We ran r²SCAN+D4 on the (11-20) surface of SbAs [R3m] (6.1 Å film) and found that its ionization energy is 5.07 eV.
We ran optB86b-vdW on the (112̄0) facet of NaMoSO [R3m] (7.6 Å film) (remark: doubtful: the cells may differ in a second way, such as a distortion that only some of them made, so their differences needn't come from the stated change) and found that its DOS within ~0.2 eV of E_F is 0.378 states/eV per atom.
We ran DFT (PBEsol) on In2GaAl2P5 [Cm] and found that its lowest zone-center optical phonon frequency (negative if imaginary) is 61.76 1/cm, its ⟨ε_∞⟩ is 9.830 and its isotropically averaged refractive index n(λ → ∞) is 3.135.
When the (110) facet of Pt2Mo-type VNi₂ (10.2 Å film) is calculated with r2SCAN meta-GGA (remark: doubtful: it includes the strain energy of another functional's geometry), the surface energy per unit area is 2.48 J/m2.
We ran DFT (PBE) on the (110) facet of CsKMnH₆ [F4̄3m] (9.0 Å film) and found that its maximum atom-resolved spin moment is 2.865 μ_B.
We ran DFT (PBE) on GaAlAsBi [R3m] and found that its cell length a is 4.314 Å, its cell length c is 21.19 Å, its crystal density is 5.552 g/cm3, its mean distance to the closest neighbouring atom is 2.568 Å and its minimum nearest-neighbour distance is 2.484 Å.
When a sheet of HfSn2S5Se is calculated with DFT (PBEsol) (remark: doubtful), the ionization energy is 6.32 eV.
We ran DFT (PBEsol) on a neutral palladium monovacancy (VPd) in ScPdSb [Imm2] (under +0.75% of biaxial strain in the (110) plane (on the ordered crystal's own axes), 24-atom cell, from the pure elements) and found that its formation energy E_f is 1.89 eV.
When the (110) facet of Hf₂VRh [P4/mmm] (6.8 Å film) is calculated with DFT (PBE), the DOS within ~0.2 eV of E_F is 1.551 states/eV per atom.
We ran HSE06@PBE on a (001) film of MgSiO3 (about 7 Å thick, with Se for the outermost O) and found that its electron affinity (EA) is 3.51 eV.
We ran EAM (force field) on NiCuAl₃ [P3̄m1] and found that its Hill shear modulus is 10.41 GPa, its Young's modulus (Voigt–Reuss–Hill average) is 30.04 GPa, its C11 is 104.3 GPa, its C12 is 98.44 GPa, its C13 is 64.18 GPa and its C33 is 124.9 GPa.
When the (11-20) surface of CuPt-ordered In2AsSb [R3m] (6.7 Å film) is calculated with r²SCAN+D3(BJ), the calculated smallest direct gap is 0.794 eV. In the lab, InAs0.50Sb0.50 (alloy, zinc blende, F-43m) shows a band gap of 0.11 eV (film, 5 K, magneto-infrared transmission).
When an isolated sheet of Sb₂SSeTe [P2₁/m] (1 layer) is calculated with HSE06 hybrid DFT, the electron affinity (EA) is 4.33 eV.
We ran DFT (PBEsol) on the (101̄0) facet of NiAs-type chromium monoantimonide [P6₃/mmc] (7.0 Å film) (remark: doubtful: it includes the strain energy of another functional's geometry) and found that its surface energy per unit area is 1.16 J/m2.
We ran DFT (PBE) on a (101̄0) slab of PtPb (about 11 Å thick) (remark: doubtful: the k-mesh, or the interpolation on it, may be too coarse) and found that its DOS within ~0.2 eV of E_F is 0.491 states/eV per atom.
We ran DFT-LDA on arsenic on the sulfur site (AsS) (site 2 of 4) in ordered In₀.₂₅Ga₀.₇₅S [P3m1] (1 in 16) (remark: doubtful) and found that its total spin moment per cell is 0.001 μ_B and its maximum atom-resolved spin moment is 0.000 μ_B.